LiLa3Ta2O8F4 in C2/c was studied in r²SCAN, where its E_f equals -3.68 eV atom⁻¹.
Within r²SCAN, BeScAlO4 in Pnma is found to have a mass density of 3.66 g/cm³, a decomposition energy ΔEd (compound minus competing phases) of 1 meV atom⁻¹ and a cohesive energy of 6.67 eV atom⁻¹.
The (101) surface of Ag2CdGeSe4 in I-4 was studied in r2SCAN+rVV10, where its surface energy per unit area equals 0.42 J m-2.
Within r²SCAN, LiB6C (010) in No. 38 is found to have a surface energy per unit area of 2.31 J m-2.
Experiment gives CaF2 (Fm-3m) a volume of 13.58 Å³/atom (diffraction). Within r2SCAN+rVV10, orthorhombic CaF2 is found to have a cell volume per atom of 12.1 Å3/atom.
TlMg2AlTe4 in I-42m was studied in r2SCAN+rVV10, where its mass density equals 5.05 g/cm³, its decomposition energy ΔEd (compound minus competing phases) equals 94 meV atom⁻¹ and its cohesive energy equals 3.16 eV atom⁻¹.
The (01-11) surface of Li2SrO2 (lithium strontium oxide) in No. 164 was studied in r2SCAN+rVV10, where its EA (semi-local DFT) equals -0.72 eV and its depth of the valence band maximum below the vacuum level in semilocal DFT equals 4.05 eV.
Within HSE, TlCu3Al4O12 (thallium copper aluminum oxide) in No. 204 is found to have a calculated smallest direct gap of 2.90 eV.
MnFe3N4 (manganese iron nitride) in No. 26 was studied in r²SCAN, where its maximum local magnetic moment equals 3.25 Bohr magnetons, its saturation magnetisation μ_0M_s equals 0.13 T and its magnitude of the spin polarization at the Fermi level equals 100 %.
NH4Mo7S14·3NH3 in P3 was studied in r2SCAN+rVV10, where its bulk modulus equals 30 GPa.
Experiment gives Cd2SnO4 (Pbam) a volume of 12.51 Å³/atom (diffraction). inverse spinel Cd2SnO4 in No. 91 was studied in r²SCAN, where its cell volume per atom equals 14.0 Å3/atom.
AgTaF8 (silver tantalum fluoride) in No. 63 was studied in r2SCAN+rVV10, where its mass density equals 5.51 g/cm³, its decomposition energy ΔEd (compound minus competing phases) equals 34 meV atom⁻¹ and its cohesive energy equals 4.39 eV atom⁻¹.
CaPdO3 in Pnma was studied in HSE, where its calculated bandgap equals 1.56 eV.
Be13BCl5F24 in No. 8 was studied in r²SCAN, where its cell volume per atom equals 14.4 Å3/atom.
Within r2SCAN+D4, Si2Te3I2 in No. 81 is found to have a mass density of 4.14 g/cm³ and a decomposition energy ΔEd (compound minus competing phases) of 39 meV atom⁻¹.
intermetallic Sc2NiRu (110) in No. 225 was studied in r²SCAN, where its WF equals 3.97 eV.
InGeSe in No. 166 was studied in r2SCAN+rVV10, where its bulk modulus equals 35 GPa.
HgSbP in P3m1 was studied in r2SCAN+rVV10, where its magnetization M equals 0.00 μ_B/atom.
Within r2SCAN+rVV10, U4N7 (uranium nitride) in No. 227 is found to have a cell volume per atom of 13.5 Å3/atom.
When Na (bcc, Im-3m) is measured, the mean surface energy is 0.273 J/m² (polycrystal, ultrasonic measurement). Within r²SCAN, Na (210) in No. 136 is found to have a surface energy per unit area of 0.25 J m-2.
The (112) surface of NiCrO4 (nickel chromium oxide) in No. 63 (on: cation) was studied in r²SCAN, where its adsorption energy of H2O at a cation site equals -1.27 eV, its adsorption energy of NH3 at a cation site equals -1.61 eV and its cation-site adsorption energy of H2O relative to that of NH3 equals 0.34 eV.
Within r2SCAN+rVV10, RbCuSe in Pnma is found to have an elongation of the crystal's equilibrium form of 1.14, a flatness of the equilibrium crystal shape of 1.06, a relative area of the most exposed facet family in the Wulff construction of 54 %, a Wulff-averaged surface energy of 0.29 J m-2, a nanoparticle formation energy (size 5 nm) of -0.708 eV atom⁻¹ and a sphericity of the equilibrium crystal shape of 0.86.
Hf3NiPt2 in Cmcm was studied in r²SCAN, where its bulk modulus equals 180 GPa.
Within r²SCAN, Co16Al15B (cobalt aluminum boride) in No. 225 is found to have a shear modulus of 130 GPa and a Young's modulus (Y) of 316 GPa.